Computed values

PbSb2Te4 in R-3m, sheet, 1 layer by DFT-LDA => calculated direct band gap 1.014 eV
ordered Ga₀.₆Al₀.₄P(11-20) surface in R3m, rhombohedral, 5.8 Å film by r2SCAN meta-GGA => calculated direct band gap 0.740 eV
zircon-type HfSiO₄(110) surface, 9.4 Å film by DFT-LDA => calculated direct band gap 4.189 eV
wurtzite LiCl(10-10) surface, 3.4 Å film by PBE+D3(BJ) => calculated direct band gap 6.125 eV; vs observed: bulk LiCl (Fm-3m): band gap = 9.4 eV
BAlP₂(11-20) surface in R3m, rhombohedral, 7.0 Å film by HSE06 hybrid DFT => calculated direct band gap 1.784 eV
CdZnTe2 in R3m, (11-20) surface, 6.8 Å film by PBE0@PBE => calculated direct band gap 2.963 eV
ordered KCl₀.₅Br₀.₅(11-20) surface in R-3m, rhombohedral, 9.2 Å film by PBE+D4 => calculated direct band gap 3.995 eV
2H epsilon-GaSe, 2D form, 3 layers by MS2 => calculated direct band gap 1.692 eV; vs observed: bulk GaSe (ε, P-6m2): smallest direct gap = 2.03 eV (single crystal, optical absorption)
monoclinic GaAlO₃(001) surface in C2/m, monoclinic, 16.7 Å film by DFT (PBEsol) => calculated direct band gap 1.924 eV; vs observed: GaAlO3 (alloy, R-3c): band gap = 6.45 eV (film, XPS energy-loss onset)
3R-MoSe₂, 2D form, 1 layer by HSE06@PBE => calculated direct band gap 2.184 eV; vs observed: bulk MoSe2 (P63/mmc): smallest direct gap = 1.42 eV (bulk)
Bi₂SbAsSeTe₅ in Pm, monoclinic, 2D form, 2 layers by HSE06@PBE => calculated direct band gap 0.720 eV
Al₂InN₃(10-10) surface in P-3m1, trigonal, 5.2 Å film by HSE06 hybrid DFT (remark: doubtful: the k-points may have missed a band edge, or a crossing of bands) => calculated direct band gap 0.318 eV